First-principles data

gray As (space group R-3m), -2.4% uniaxial strain along [1-100] | LDA | mean atomic volume 20.4 Å³/atom; vs experiment: unstrained As (R-3m): volume = 21.52 Å³/atom (299 K, diffraction)
Ta2Nb3TiC6 (space group Pm, no. 6) | PET-OMat-S (machine-learned potential) | mean atomic volume 11.2 Å³/atom
CdZnS2 (space group P3m1) | PBEsol+D3 | mean atomic volume 21.7 Å³/atom
hcp Al (space group P63/mmc), +0.5% biaxial strain in the (0001) plane | PBE | mean atomic volume 16.7 Å³/atom; vs experiment: unstrained Al (Fm-3m): volume = 16.60 Å³/atom (diffraction)
CrTaS4 (space group Cmmm, no. 65), uniaxially strained by -0.75% along [010] | PBEsol | mean atomic volume 18.3 Å³/atom
Sc5In2N7 (space group C2/m, no. 12) | PBEsol | mean atomic volume 11.6 Å³/atom
Ni2Cu2N (space group P4/mmm), +0.8% uniaxial strain along [110] | SevenNet-l3i5 (machine-learned potential) | mean atomic volume 10.9 Å³/atom
Cu3Ni5 (space group I4/mmm, no. 139) | EAM (force field) | mean atomic volume 11.2 Å³/atom